First-principles data

- rhombohedral Mg2Be2As2Te in R-3m: HSE06+D3 heat of formation -0.56 eV per atom
- KLi3TiO4 in P-1: r2SCAN+rVV10 D_calc 2.74 g/cm³, formation energy with respect to competing phases -27 meV/atom, cohesive energy per atom 5.02 eV per atom
- CaLa2ZrO6 in P21/c: DFT-r2SCAN D_calc 5.75 g/cm³, formation energy with respect to competing phases -1 meV/atom, cohesive energy per atom 6.92 eV per atom
- trigonal Nb10S18F3 in P3m1: r2SCAN+rVV10 average volume per atom 22.7 Å³/atom
- Cs2NiW3O12 in R32: DFT-r2SCAN G 67 GPa, Young's modulus E 169 GPa
- orthorhombic Ba3Si4 in Cmcm: DFT-r2SCAN heat of formation -0.46 eV per atom; vs observed: Ba3Si4 (P42/mnm): formation enthalpy = -354.9 kJ/mol (powder, Knudsen effusion vapour pressures)
- rhombohedral CeMo6Se6S2 in R-3: DFT-PBEsol largest atomic magnetic moment 0.45 μB, net magnetization 0.00 T, energetic preference for ferromagnetism over the lowest-lying alternative ordering -5 meV per magnetic atom
- orthorhombic WNiPt in Imm2: DFT-r2SCAN average volume per atom 13.7 Å³/atom